Simulation summary

We ran MACE-MPA-0 (machine-learned potential) on NbPt3 [No. 221] and found that its volume is 16.0 Å³ per atom. Experiment gives NbPt3 (P21/m) a volume of 15.35 Å³/atom (diffraction).
We ran r2SCAN+D3(BJ) on C9H5N [No. 2] (-0.75% (001) biaxial strain) and found that its mean electron effective mass is 1.34 electron masses.
When SnS [P21/m] is calculated with HSE06, the shortest distance from S to its first shell of neighbours is 2.623 Å and the longest distance from S to its first shell of neighbours is 3.289 Å.
When VPtSe2Te2 [No. 164] (lattice fixed to that of TaPtSe2Te2) is calculated with HSE06, the net magnetic moment is 0.26 μB per atom.
When Pt2Ni [No. 63] (lattice fixed to that of Ir2Ni) is calculated with BLYP, the calculated band gap is 0.00 eV.
We ran LDA on AgHgSI [Pmma] (+1.6% biaxial strain in the (001) plane) and found that its mean electron effective mass is 0.23 electron masses.
When Zr2Al3 [No. 43] (-2% (001) biaxial strain) is calculated with PET-MAD-S 1.6 (machine-learned potential), the volume is 18.1 Å³ per atom.
When NaCaYF6 [P3] is calculated with DD-r2SCANH, the calculated band gap is 12.83 eV.